{"compound": "monoclinic Na5LiF6", "space_group": "C2/m", "system": "-1.5% strain applied along the [100] axis", "method": "DFT (PBE)", "average volume per atom [Å^3/atom]": 12.1}
{"compound": "monoclinic Ir2Au2Ga3Al3", "space_group": "Pm", "system": "+1.6% strain applied along the [001] axis", "method": "DFT-LDA", "average volume per atom [Å^3/atom]": 16.2}
{"compound": "hexagonal GaBN2", "space_group": "P-62m", "system": "external pressure of 0.5 GPa", "method": "r²SCAN+rVV10", "average volume per atom [Å^3/atom]": 11.1}
{"compound": "monoclinic CoAg4Al7", "space_group": "P2/m", "system": "external pressure of 4 GPa", "method": "DFT (PBEsol)", "average volume per atom [Å^3/atom]": 15.7}
{"compound": "cubic perovskite BiAlO3", "space_group": "Pm-3m", "system": "started as Pm-3m", "method": "DFT (PBEsol)", "average volume per atom [Å^3/atom]": 10.6}
{"compound": "monoclinic Sn2CGe", "space_group": "Pm", "system": "external pressure of 3 GPa", "method": "DFT (PBEsol)", "average volume per atom [Å^3/atom]": 18.4}
{"compound": "trigonal InGa3TeSe3", "space_group": "P3m1", "system": "+1% strain applied along the [11-20] axis", "method": "PBE+D3(BJ)", "average volume per atom [Å^3/atom]": 27.1}
{"compound": "cubic Ba2ZrTiO6", "space_group": "Fm-3m", "system": "-1.5% strain applied along the [110] axis", "method": "PET-OMAD-S (machine-learned potential)", "average volume per atom [Å^3/atom]": 13.4}
{"compound": "trigonal In2GaAl3N6", "space_group": "P31c", "method": "PET-MAD-S 1.6+D3(BJ) (machine-learned potential)", "average volume per atom [Å^3/atom]": 12.1}
{"compound": "orthorhombic Co2PtPd", "space_group": "Pmmm", "method": "MACE-MPA-0 (machine-learned potential)", "average volume per atom [Å^3/atom]": 13.5}
{"compound": "orthorhombic SiSSe", "space_group": "I212121", "method": "MACE-MPA-0 (machine-learned potential)", "average volume per atom [Å^3/atom]": 25.4}
{"compound": "TiNbGe2", "space_group": "Cmmm", "method": "PET-OMat-S (machine-learned potential)", "average volume per atom [Å^3/atom]": 16.8}
{"compound": "ScNbFe4", "space_group": "P-6m2", "system": "at 2.5 GPa", "method": "PET-OMat-S (machine-learned potential)", "average volume per atom [Å^3/atom]": 13.2}
{"compound": "1T-TaS2", "space_group": "P-3m1", "method": "r²SCAN+rVV10", "average volume per atom [Å^3/atom]": 19.5, "observed": "TaS2 (Fmm2): volume = 35.06 Å³/atom (diffraction)"}
{"compound": "tetragonal Mg2HfZrO6", "space_group": "P4/mmm", "method": "SevenNet-0 (machine-learned potential)", "average volume per atom [Å^3/atom]": 13.8}
{"compound": "monoclinic TaNbN", "space_group": "Cm", "system": "(001) in-plane biaxial strain of +1.6%", "method": "DFT (PBEsol)", "average volume per atom [Å^3/atom]": 13.4}
{"compound": "hexagonal MnB2", "space_group": "P6/mmm", "method": "DFT (PBE)", "remark": "not the ground state", "average volume per atom [Å^3/atom]": 7.5, "observed": "volume = 7.92 Å³/atom (diffraction)"}
{"compound": "In4NSb3", "space_group": "Cm", "method": "DFT (PBEsol)", "average volume per atom [Å^3/atom]": 28.7}
{"compound": "tetragonal AlNO4", "space_group": "I-4", "method": "DFT-LDA", "average volume per atom [Å^3/atom]": 10.4}
{"compound": "tetragonal HfVO4", "space_group": "I-4m2", "system": "input structure in space group I-4m2", "method": "CHGNet 0.3.0 (machine-learned potential)", "average volume per atom [Å^3/atom]": 12.9}
{"compound": "monoclinic SnGe", "space_group": "Cm", "system": "(001) in-plane biaxial strain of -1%", "method": "PET-OMat-S (machine-learned potential)", "average volume per atom [Å^3/atom]": 23.8}
{"compound": "sulvanite-type Cu3TaS4", "space_group": "P-43m", "method": "DFT (PBEsol)", "average volume per atom [Å^3/atom]": 20.0}
{"compound": "tetragonal CoNiSi4", "space_group": "P4/mmm", "system": "-2.25% strain applied along the [100] axis", "method": "GFN1-xTB (tight binding)", "average volume per atom [Å^3/atom]": 14.1}
{"compound": "monoclinic Au3CuSn4", "space_group": "P2/m", "system": "(010) in-plane biaxial strain of -2.4%", "method": "PET-MAD-S 1.6 (machine-learned potential)", "average volume per atom [Å^3/atom]": 21.4}